We ran r²SCAN on a (11-23) slab of V3N2 (R-3c, no. 167) and found that its work function φ is 4.3 eV. When Ag2SiTe3 (Cc, no. 9) (elements: metals) is calculated with r²SCAN (remark: another defect is cheaper), the formation energy E_f of the most favorable swap defect between two different elements is 1.47 eV. We ran HSE on ZrIrAl (Pnma, no. 62) and found that its calculated band-gap energy is 0.0 eV. When Sr3LaAlNb4SiO14 (P2_1, no. 4) is calculated with r²SCAN, the modulus of elasticity in shear is 49 GPa and the tensile modulus is 130 GPa. We ran r²SCAN on a (100) slab of NbCu2Au15In2 (Pm, no. 6) (remark: on the Cu side of (100), next to Au and Cu) and found that its energy barrier for H2 dissociation from the molecularly adsorbed state (r²SCAN) is 0.63 eV, its r2SCAN H2(g) dissociative chemisorption barrier is 0.44 eV, its dissociative chemisorption energy of H2 with fragments on neighbouring sites at the r²SCAN level is 0.10 eV and its r2SCAN transition-state energy for H2 dissociation is 0.44 eV. We ran r²SCAN on YAl3C3 (R3m) and found that its modulus of elasticity in shear is 127 GPa and its tensile modulus is 302 GPa. When a (103) slab of Mg3Pd4Si (P4/mmm, no. 123) is calculated with r²SCAN, the work function φ is 4.3 eV. When CsNa2As (Pmmn, no. 59) is calculated with r²SCAN+rVV10, the cell volume per atom is 33 Å³/atom. We ran r²SCAN on the (010) surface of Th5Pt2In4 (Pbam) and found that its surface energy is 1.2 J m⁻². When Ta3Mo8N18 (Amm2, no. 38) is calculated with r²SCAN, the modulus of elasticity in shear is 171 GPa and the tensile modulus is 423 GPa. We ran r²SCAN on a (121) slab of Ca3PN (Pnma, no. 62) and found that its surface energy is 0.9 J m⁻². When a (10-1) slab of CaLaAl3O7 (P2_1, no. 4) is calculated with r²SCAN, the surface energy is 1.1 J m⁻². When indium(II) selenide (Pnnm, no. 58) is calculated with r²SCAN+rVV10, the theoretical density is 6.06 g/cm^3, the E_compound − E_competing phases is 16 meV atom⁻¹ and the cohesive energy is 3.30 eV/atom. Experiment gives InSe (phase not stated) a density of 5.55 g/cm³. When neodymium oxytungstate (I4_1/acd, no. 142) is calculated with r²SCAN, the formation enthalpy is -3.2 eV/atom. Measurements on Nd2WO6 (C2/c) find a formation enthalpy of -2831 kJ/mol. When Pb2ThO4 (I4/mmm) is calculated with r²SCAN+rVV10, the theoretical density is 9.60 g/cm^3, the E_compound − E_competing phases is 34 meV atom⁻¹ and the cohesive energy is 5.93 eV/atom. We ran r²SCAN+rVV10 on K9Ga25As20 (P-43m) and found that its cell volume per atom is 23 Å³/atom. When CeMo6Se6S2 (R-3, no. 148) is calculated with GGA-PBEsol, the highest magnetic moment on any atom is 0.45 μ_B, the saturation magnetisation μ_0M_s is 0.00 T and the energetic preference for ferromagnetism over the lowest-lying alternative ordering is -5 meV per magnetic atom. We ran r²SCAN on Al3RhO6 (R3, no. 146) and found that its formation enthalpy is -2.7 eV/atom. We ran the study of a defect (r²SCAN+rVV10, against HSE06's band edges) on the hydrogen interstitial (H_{i}) in 2H-molybdenum sulfoselenide (P6_3mc, no. 186) and found that its ΔH_f of the defect at E_F = E_VBM + E_g/2 in its most favorable growth limit is 1.90 eV. We ran r²SCAN on barium metasilicate (P6_3/mmc, no. 194) and found that its electron density-of-states effective mass is 1.89 mₑ, its valence-band DOS effective mass is 3.10 mₑ, its minimum energy separation to the next conduction band for states near the CBM is 0.00 eV, its lightest principal electron mass is 0.64 mₑ, its effective electron mass m_n* in the direction of largest mass is 0.84 mₑ and its abs(E_c↑ − E_c↓) is 0.00 eV. When a (10-10) slab of TiTaPd6 (P6_3/mmc, no. 194) is calculated with r²SCAN, the surface energy is 1.9 J m⁻². We ran HSE on CsCuHfSe3 (Cmcm) and found that its calculated band-gap energy is 1.2 eV. In the lab, it shows a band gap of 1.2 eV (powder, diffuse reflectance). When BaPbSe2 (Fd-3m, no. 227) is calculated with r²SCAN, the cell volume per atom is 33 Å³/atom. When LiCa2Mg2AlN4 (P-1, no. 2) is calculated with r²SCAN, the modulus of elasticity in shear is 82 GPa and the tensile modulus is 197 GPa.